First-principles data

At the r2SCAN meta-GGA level, BaSc2Al2O7 (space group P63/m) (at 4.5 GPa) shows a calculated band gap of 5.31 eV.
At the HSE06 hybrid DFT level, Ga₂Ru₃B₂ (space group Cmmm, orthorhombic) (uniaxially strained by +3.6% along [001]) shows a volume of 11.3 Å³ per atom.
At the PET-MAD-S 1.6 (machine-learned potential) level, Cs3PoF (space group Pm-3m) shows a bulk modulus of 16 GPa.
According to r2SCAN+rVV10, Al₄CuPt₂ (space group I4/mmm, tetragonal) has a density of states within about 0.2 eV of the Fermi level of 0.294 states/eV per atom.
According to GFN1-xTB (tight binding), AlGa₃P₃As (space group Pmm2, orthorhombic) has an elastic Debye temperature of 363.6 K.
Experiment gives unstrained TiRh (P4/mmm) a volume of 14.60 Å³/atom (diffraction). At the DFT (PBEsol) level, TiRh (space group P4/mmm) (-2% biaxial strain in the (001) plane) shows a volume of 14.1 Å³ per atom.
According to DFT (PBEsol), NiCo₃Pt (space group R3m, rhombohedral) (uniaxial ε_[010] = +1.5%, ε⊥ = 0) has a density of states within about 0.2 eV of the Fermi level of 1.151 states/eV per atom, a spin polarisation near the Fermi level of -71.93 %, a largest spin moment on one atom of 1.814 μB, an energy relative to the unstrained cell of 3.433 meV/atom and a uniaxial stress, positive in tension of 6.189 GPa.
At the DFT (PBEsol) level, Nb₄HfN₅ (space group C2/m, monoclinic) shows a calculated band gap of 0.00 eV.
At the DFT (PBEsol) level, SiGe₄ (space group R3̄m, rhombohedral) (+1% (112̄0) biaxial strain) shows a volume of 22.5 Å³ per atom.
As measured, unstrained MnSi0.5Ge0.5 (alloy, B20 cubic chiral, P213) has a saturation moment per atom of 0.5 μB (high-field magnetization). According to DFT (PBEsol), Mn₂SiGe (space group P2₁, monoclinic) (+0.8% (001) biaxial strain) has a magnetic moment of 0.50 μB per atom.
According to r2SCAN+rVV10, MnTiTe₄ (space group C2/m, monoclinic) (+1.6% (100) biaxial strain) has a magnetic moment of 0.57 μB per atom.
At the DFT (PBEsol) level, VMgO₃ (space group Cmcm, orthorhombic) (+1.6% (100) biaxial strain) shows a magnetic moment of 0.20 μB per atom.
According to r2SCAN meta-GGA, HgZnBeSe₃ (space group Cm, monoclinic) has a volume of 22.6 Å³ per atom.
At the LDA+U level, monoclinic FeNbO4 (space group P2/c) (+2% biaxial strain in the (001) plane) shows a magnetic moment of 0.83 μB per atom.
According to BEEF-vdW, In₃Ag₁₃ (space group Amm2, orthorhombic) (uniaxially strained by -1% along [100]) has a density of states within about 0.4 eV of the Fermi level of 0.305 states/eV per atom, an energy relative to the unstrained cell of 0.137 meV/atom and a uniaxial stress, positive in tension of -0.253 GPa.
Measurements on SiO2 (phase not stated) find a band gap of 8.6 eV. At the GLLB-SC level, SiO₂ (silica) (space group P2₁2₁2₁, orthorhombic) shows a calculated band gap of 9.94 eV.
At the HLE17 level, HfO (hafnium monoxide) (space group I4₁md, tetragonal) shows a density of states within about 0.2 eV of the Fermi level of 0.176 states/eV per atom and a mean Fermi velocity of 1.882 10⁵ m/s.
According to HSE06 hybrid DFT, CaSr₂Cl₆ (space group C2/m, monoclinic) has a calculated smallest direct gap of 6.035 eV and a median energy of the optical transitions of 10.76 eV.
According to RS-DDH, InCs₂F₅ (space group P4/mmm, tetragonal) (+1.5% (001) biaxial strain) has a calculated band gap of 9.85 eV.
Experiment gives Mn3B4 (Immm) a = 2.96, b = 3.032, c = 12.86 Å (diffraction, on the paper's own axes). Experiment gives Mn3B4 (Immm) at ambient pressure a density of 5.983 g/cm³ (X-ray). At the r2SCAN meta-GGA level, Mn₃B₄ (space group Immm, orthorhombic) (at a pressure of 16 GPa) shows a lattice constant a of 2.900 Å, a lattice constant b of 2.925 Å, a lattice constant c of 12.65 Å, a density of 6.440 g/cm³, a mean distance to the nearest neighbour of 1.900 Å and a shortest distance from Mn to its first shell of neighbours of 2.118 Å.
According to DFT (PBEsol), Co₈P₈Te₅Se₃ (space group P1, triclinic) (-1% (001) biaxial strain) has a hole mass (harmonic mean over directions) of 0.460 m_e, an energy relative to the unstrained cell of 3.592 meV/atom and a mean in-plane stress, positive in tension of -3.786 GPa.
At the DFT (PBEsol) level, CuBaGe₂ (space group R3̄m, rhombohedral) shows a formation energy of -0.38 eV per atom.
At the HSE06 hybrid DFT level, SnKRbCl₆ (space group I4̄, tetragonal) shows a volume of 30.3 Å³ per atom.
According to HSE06+D3(BJ), Nb3TeI7 (space group P3m1) (-1.6% uniaxial strain along [11-20]) has a calculated band gap of 1.16 eV.